Within r2SCAN, cubic GaMg₂Li in Fm-3m is found to have an atomic volume of 18.1 A^3/atom. As measured, GaMg2Li (Fm-3m) has a volume of 17.72 Å³/atom (diffraction).
Within HSE06, Rb3LaCl6 in R-3c is found to have a calculated electronic band gap of 6.53 eV.
orthorhombic Co₂Bi₂Sr₃O₉ in Imm2 was studied in r2SCAN, where its magnetization M equals 0.00 μB/atom.
orthorhombic AuCuRu₂ in Pmm2 was studied in r2SCAN, where its largest site-resolved magnetic moment equals 0.45 μ_B, its saturation magnetic polarisation Js equals 0.00 T, its modulus of the electron spin polarization P(EF) equals 0.0 % and its ferromagnetic stabilization energy relative to the lowest competing magnetic order equals -1 meV per magnetic atom.
Within r2SCAN, cubic NiSrO₃ is found to have a largest site-resolved magnetic moment of 0.82 μ_B, a saturation magnetic polarisation Js of 0.25 T, a modulus of the electron spin polarization P(EF) of 76 % and a ferromagnetic stabilization energy relative to the lowest competing magnetic order of 38 meV per magnetic atom.
Within PBE, hexagonal FeLiCl₃ in P6₃/mmc is found to have an atomic volume of 31.1 A^3/atom.
tetragonal Pt₂NaP in P4/nmm was studied in r2SCAN, where its atomic volume equals 19.3 A^3/atom.
orthorhombic AuCd₂TlTe₃ in Cmcm was studied in r2SCAN+rVV10, where its E_f equals -0.33 eV atom⁻¹.
Within HSE06, rhombohedral ThPbBr₆ in R-3 is found to have a calculated min. direct gap of 4.34 eV.
tetragonal Ti₂H₃ in P-4m2 was studied in PBEsol, where its atomic volume equals 8.1 A^3/atom.
Within HSE06, orthorhombic GaCa₃As₃ in Cmce is found to have a calculated electronic band gap of 1.04 eV.
Within vdW-DF3-opt2, orthorhombic SnPtS in Pca2₁ is found to have a magnetization M of 0.00 μB/atom.
monoclinic OsAlCaO₅ in C2/c was studied in r2SCAN+rVV10, where its magnetization M equals 0.00 μB/atom.
tetragonal Th₂BaSeS₄ in I4/mcm was studied in HSE06+D3, where its calculated min. direct gap equals 1.73 eV, its mass density equals 6.76 g cm⁻³ and its formation energy with respect to competing phases equals 111 meV per atom.
Within HSE06, rhombohedral Be₃N₂ in R3m is found to have a calculated min. direct gap of 5.13 eV. Experimentally, Be3N2 (Ia-3) has a band gap of 3.8 eV (film, ellipsometry).
WRe3B5 in P63mc was studied in PBE, where its mass density equals 14.19 g cm⁻³, its formation energy with respect to competing phases equals 96 meV per atom, its cohesive energy equals 7.30 eV atom⁻¹ and its DOS at the Fermi level equals 0.26 per eV per atom.
hexagonal YCl₃ in P6₃/m was studied in r2SCAN+D4, where its E_f equals -2.67 eV atom⁻¹. As measured, YCl3 (C2/m) has a formation enthalpy of -1006 kJ/mol (298 K, solution calorimetry in 4 N HX).
Within r2SCAN, half-Heusler CdLiP in F-43m is found to have a formation energy with respect to competing phases of -83 meV per atom.
Within r2SCAN+rVV10, vacancy-ordered double perovskite HfRb₂Cl₆ in Fm-3m is found to have an E_f of -2.36 eV atom⁻¹.
Within r2SCAN+U+rVV10, VBr4 in Cmc21 (remark: the magnetic order is undecided) is found to have a magnetization M of 0.20 μB/atom.
Within PBE, monoclinic InSbO₄ in P2/c is found to have an E_f of -1.44 eV atom⁻¹.
trigonal SnMg₃Li₂Te₂ in P3m1 was studied in r2SCAN, where its E_f equals -0.78 eV atom⁻¹.
Within r2SCAN, La2Ni3Si5 in Ibam is found to have a mass density of 6.07 g cm⁻³, a formation energy with respect to competing phases of -5 meV per atom, a cohesive energy of 5.28 eV atom⁻¹ and a DOS at the Fermi level of 0.30 per eV per atom.
Within r2SCAN, rhombohedral CdLaCsTe₃ in R3m is found to have a magnetization M of 0.00 μB/atom.
Within r2SCAN, orthorhombic TlICl₄ in Cccm is found to have a calculated min. direct gap of 1.35 eV.
orthorhombic AuNaS in Cmcm was studied in r2SCAN+rVV10, where its E_f equals -0.71 eV atom⁻¹.
monoclinic AlGaBi₂O₆ in Pm was studied in r2SCAN+rVV10, where its atomic volume equals 12.3 A^3/atom.
Within r2SCAN, tetragonal PtIrBaGe₂ in P4/nmm is found to have a bulk elastic modulus of 67 GPa.
Within r2SCAN+rVV10, orthorhombic CuBi₂RbTe₂Se₂ in Cmcm is found to have a shear modulus G of 17 GPa and a modulus of elasticity of 44 GPa.
Within r2SCAN with independent particles and HSE06's gap, where absorption reaches 1 per μm, wurtzite GaAs (gap: HSE06, wavelength: 589, thickness: 500) is found to have an absorption onset (α = 1 μm⁻¹) of 1.48 eV.
Within r2SCAN+rVV10, triclinic In₃BaS₅Cl in P1 is found to have a mass density of 4.27 g cm⁻³ and a cohesive energy of 3.87 eV atom⁻¹.
monoclinic GePO₂F₅ in C2 was studied in r2SCAN, where its atomic volume equals 14.4 A^3/atom.